crystal; space group; system; functional; remark; result; experiment
VTe2; P63mc; +2.25% biaxial strain in the (0001) plane, other dimensions held; rev-vdW-DF2; doubtful: the average over energy may be far from the value at the Fermi level itself, and can even change the other way; DOS within ~0.2 eV of EF 0.764 states/eV per atom; -
MgZnIn2; R-3m; -; LDA; doubtful: the k-mesh, or the interpolation on it, may be too coarse; DOS within ~0.2 eV of EF 0.335 states/eV per atom; -
O6RuSrTe; No. 149; -0.75% (0001) biaxial strain; HSE; -; out-of-plane strain ε⊥ for the (0001) orientation 0.721 %; -
AgTi; No. 141; -; RPA@PBEsol; doubtful: it includes the strain energy of another functional's geometry; formation enthalpy 0.2 eV atom⁻¹; AgTi (P4/nmm): formation enthalpy -3.199 kJ/mol (powder, direct synthesis calorimetry)
C5H10N2NiO8; No. 2; at 2 GPa; DD-RSH-CAM; -; maximum local spin moment 1.833 Bohr magnetons; -
CuK2Li2PdS4; No. 8; -; r²SCAN; -; average distance from the Li site to its first coordination shell 2.586 Å; -
Al2As3In; No. 44; +2% [001] uniaxial strain; GFN1-xTB (tight binding); -; mean atomic volume 23 Å³ per atom; -
Cu2HgSiS2TeSe; P1; -4.5% biaxial strain in the (001) plane, other dimensions held; HSE; -; "computed direct band gap 1.569 eV; elastic strain energy 43.25 meV per atom; average in-plane stress (σxx + σyy)/2 (tensile > 0) -7.573 GPa"; -